Li3AgO2 (Ibam) / r2SCAN meta-GGA / volume per atom 10.4 Å3/atom
LiCu(BF4)F2 (Ama2) / r2SCAN meta-GGA / formation energy -2.67 eV per atom
Hg2SnF6 (P-1) / HSE06 hybrid DFT / computed band-gap energy 3.49 eV
CaLa3Ni4O12 (Im-3), double counting: following, kelvin: 600 / PBEsol+DMFT at 600 K / magnetic-ion contribution to the states at the poorer edge of the DMFT gap (0 if there is no gap or a wide band sets it) 0.0 %
URe2C2 (P-3m1) / r2SCAN meta-GGA / net magnetic moment μ 0.00 Bohr magnetons per atom
Cs2InSbBr6 (Fm-3m) / HSEsol / net magnetic moment μ 0.00 Bohr magnetons per atom
GdScB4 (P6/mmm) / r2SCAN meta-GGA / crystallographic density Dx 6.06 g/cm3 / cohesive energy 6.17 eV per atom / DOS(EF) 0.30 per eV per atom
Ti2ZnN (Cmcm) / r2SCAN meta-GGA / volume per atom 12.6 Å3/atom
RbGdO2 (Fd-3m) / DFT (PBE) / formation energy -2.54 eV per atom
Co8Ni3Cu3 (P4/mmm), double counting: fixed, kelvin: 300 / PBEsol+DMFT at 300 K with a fixed double counting, paramagnetic / PM-state E_gap (DMFT) 0.0 eV / mass renormalisation factor within DMFT 2.6 / DMFT Sommerfeld coefficient per mole of formula units 244.0 mJ/(mol K²) / largest persistent on-site moment along one axis in the paramagnetic DMFT solution 0.7 Bohr magnetons / maximum DMFT instantaneous local moment √⟨m_z²⟩ 1.64 Bohr magnetons
BaFeO3 (C2/m) / r2SCAN meta-GGA (remark: the magnetic order is undecided) / maximum atomic magnetic moment μ_max 3.69 Bohr magnetons / μ0M 0.00 T [observed: BaFeO3 (cubic perovskite, Pm-3m): saturation moment per atom 0.7 μB (powder, in a saturating field, magnetisation)]
NiMnRh2O6 (R3) / r2SCAN+U / bulk modulus 211 GPa